Calculated properties

We ran optB88-vdW on the (010) surface of Mn₂Fe₃ (Fmmm, #69) (3.9 Å film) (remark: doubtful: it includes the strain energy of another functional's geometry) and found that its γ_surf is 2.8 J/m2.
We ran DFT-PBEsol on Ti₅Ge₃ (P6₃/mcm, #193) and found that its DOS near E_F (about ±0.4 eV) is 0.728 states/eV per atom.
When a neutral iron vacancy defect in TaFe₂ (Fd3̄m, #227) (24-atom cell, Fe-rich) is calculated with PET-OMat-S (machine-learned potential), the defect formation energy is 2.0 eV.
We ran PBE+D3 on a nanosheet of InGaS₂ (P3̄m1, #164) (4 layers) and found that its E_vac − E_VBM is 5.8 eV.
When CoAgAl₂ (P4/mmm, #123) is calculated with PET-OMat-S (machine-learned potential), the single-crystal elastic constant C44 is 61.70 GPa, the Poisson's ratio (Voigt–Reuss–Hill average) is 0.310, the polycrystalline longitudinal sound velocity is 5.297 km s⁻¹, the transverse elastic wave velocity in the polycrystal is 2.778 km s⁻¹ and the θ_D from elastic constants is 383.1 K.
When the (110) surface of B19 TiAu martensite (6.1 Å film) is calculated with RPBE, the WF is 3.8 eV.
We ran PET-OMAD-S (machine-learned potential) on a neutral tellurium vacancy defect in Sn₂SSe₂Te (P3m1, #156) (24-atom cell, from the pure elements) (remark: doubtful: it includes the strain energy of another functional's geometry) and found that its defect formation energy is 0.5 eV.
Experimentally, SnS2 (P-3m1) has an electron affinity of 4.16 eV (single crystal, 300 K, slight surface contamination, possible band bending, XPS and IPES). We ran DFT (LDA) on a nanosheet of 4H-SnS₂ (P6₃mc, #186) (1 layer) and found that its EA is 5.5 eV.
We ran DFT (LDA) on LiAgGa₂Te₄ (I4̄, #82) (remark: doubtful: it includes the strain energy of another functional's geometry) and found that its mixing enthalpy with respect to I4̄2d AgGaTe₂ and I4̄2d LiGaTe₂ is -0.962 meV/atom.
As measured, SiO2 (P63/mmc) has a = 5.03, c = 8.22 Å (high-tridymite, hexagonal) and a density of 2.2 g/cm³ (high tridymite, given as specific gravity). We ran DFT-PBEsol on beta-tridymite SiO₂ (P6₃/mmc, #194) and found that its lattice parameter a is 5.286 angstrom, its lattice parameter c is 8.626 angstrom, its density is 1.912 g/cm^3, its mean distance to the closest neighbouring atom is 1.618 angstrom and its mean Si–neighbor distance (4 nearest neighbors) is 1.618 angstrom.
We ran PET-OMAD-S+D3(BJ) (machine-learned potential) on neutral antisite silicon on the carbon sublattice (next to 3 Hf and 1 Si) in HfSiC₂ (R3m, #160) (28-atom cell, from the pure elements) (remark: doubtful: a label or description may not fit the structure that was computed) and found that its defect formation energy is 0.5 eV.
When a nanosheet of W₃Se₄S₂ is calculated with DFT-HSE06, the E_vac − E_VBM is 5.7 eV.
Measurements on NaCrS2 (R-3m) find an ordered moment of 3 μB (O3-type layered, rhombohedral, for Cr, quoted experimental value). We ran AM05 on O3-type NaCrS₂ and found that its maximum local spin moment is 3.039 μB.
When gallium on the tin site in SnGeSiN₄ (P2₁/m, #11) (1 in 4) is calculated with r²SCAN+rVV10, the calculated largest eigenvalue gap in the neighborhood of the Fermi level is 2.147 eV and the calculated gap between the highest occupied and lowest unoccupied levels is 0.000 eV.
When the (110) surface of LiH (Fm-3m) (9.9 Å film) is calculated with LAK (remark: doubtful: it includes the strain energy of another functional's geometry), the γ_surf is 0.8 J/m2.
When a (112̄0)-cut slab of MgAl₂Si₂ (about 8 Å thick (on the ordered crystal's own axes), with Sn for the outermost Al) is calculated with DFT-PBEsol, the WF is 4.4 eV.
When a sheet of In3Se2S (Cm) (1 layer) is calculated with HSE06@PBE, the E_vac − E_VBM is 6.6 eV.
We ran r²SCAN+D4 on MgCdS₂O₈ (Amm2, #38) (remark: doubtful: it includes the strain energy of another functional's geometry) and found that its mixing enthalpy with respect to Cmcm MgSO₄ and Cmcm CdSO₄ is 29.55 meV/atom.
We ran DFT (LDA) on a nanosheet of α-GeSe (3 layers) and found that its cleaving energy is 0.5 J/m2.
We ran optB88-vdW on SnPtSSe3 (P3m1) and found that its DOS near E_F (about ±0.4 eV) is 0.175 states/eV per atom.
When zirconium on the titanium site in TiWCN (P3m1, #156) (11.1% Zr) is calculated with DFT-PBEsol, the DOS near E_F (about ±0.4 eV) is 0.437 states/eV per atom, the near-E_F spin polarization is -3.64 % and the maximum local spin moment is 0.302 μB.
In experiments on GaAs0.2Sb0.8 (alloy, F-43m), the band gap is 0.68 eV (polycrystal, 300 K, optical). We ran HSE06@PBE on Ga₅AsSb₄ (I4̄, #82) and found that its calculated min. direct gap is 0.762 eV.
We ran DFT-r2SCAN on boron on the carbon site (site 1 of 2) in Si₄C₃Ge (Amm2, #38) (8.33% B) and found that its lattice parameter a is 3.201 angstrom, its unit-cell edge length b is 6.699 angstrom, its lattice parameter c is 9.523 angstrom, its ⟨d⟩ from the doped site to its 4 NNs is 2.005 angstrom and its relative change in volume per atom is 1.258 %.
When a neutral indium vacancy defect (site 1 of 3) in YSc₂In₃N₆ (P3m1, #156) (36-atom cell, from the pure elements) is calculated with DFT-PBE (remark: doubtful: it includes the strain energy of another functional's geometry), the defect formation energy is 4.4 eV.
When the (11-20) surface of WSiC2 (R3m) (6.2 Å film) is calculated with DFT-PBE, the E_vac − E_VBM is 4.7 eV.
When the (10-10) surface of L11 PtCu (R-3m) (6.3 Å film) is calculated with MACE-MPA-0 (machine-learned potential), the γ_surf is 1.7 J/m2.
When MgPbSSe (R3m) is calculated with DFT-PBE, the lowest ω_opt(Γ) (< 0 if imaginary) is 66.96 1/cm.
We ran DFT (LDA) on a neutral Te vacancy (next to 3 Mo) in WMoTe4 (P-6m2) (24-atom cell, from the pure elements) (remark: doubtful: it includes the strain energy of another functional's geometry) and found that its defect formation energy is 3.2 eV.
We ran DFT-PBEsol on khatyrkite (Al₂Cu) and found that its DOS near E_F (about ±0.2 eV) is 0.343 states/eV per atom.
Measurements on BN (hexagonal (layered), P63/mmc) find a smallest direct gap of 6.42 eV (film, 300 K, photocurrent excitation spectroscopy). We ran HSE06@PBE on a nanosheet of BN (P6̄m2, #187) (1 layer) and found that its calculated min. direct gap is 6.145 eV.
We ran Stillinger-Weber (force field) on CdHgSeTe (P3m1, #156) and found that its bulk elastic modulus is 47 GPa.
We ran rev-vdW-DF2 on Mo2SeTe3 (Pmn21) and found that its CBM effective mass is 0.54 mₑ.